Simulation summary

Task: estimate the MACE-MPA-0+D3(BJ) (machine-learned potential) result for half-Heusler ZrPtSn.
Answer: atomic volume 21 Å³/atom

Q: What does RPBE give for cubic perovskite lead(II) titanate?
A: The atomic volume is 13 Å³/atom.
Experiment gives PbTiO3 (P4mm) a volume of 12.67 Å³/atom (158 K, diffraction).

Task: estimate the MACE-MPA-0 (machine-learned potential) result for ZnTe (space group F-43m).
Answer: atomic volume 30 Å³/atom
As measured, it has a volume of 28.22 Å³/atom (diffraction).

Task: estimate the PBE result for BaRbFe4As4 (space group Cmmm).
Answer: atomic volume 20 Å³/atom